Computed values

Compound  Symmetry  Case  Theory  Remark  Result  measured
Mg2HfTiIr2Zn2  P-4m2  -  r2SCAN+SOC  -  density of states N(E) averaged over approximately EF ± 0.2 eV 0.614 states/eV per atom  -
tetragonal strontium titanium trioxide  No. 140  under biaxial strain of -2% in the (001) plane  PBEsol  -  calculated band gap 2.08 eV  SrTiO3 (perovskite, I4/mcm): band gap 3.25 eV (single crystal, 8 K, time-gated photoluminescence)
SrPbW₂S₈  No. 82  -  evGW0@r2SCAN  -  calculated minimum direct band gap 2.337 eV  -
C₁₃H₉BrN₂O₂Te  No. 14  -  r2SCAN+D3(BJ)  doubtful  hole conductivity effective mass (directional harmonic mean) 6.013 m_e  -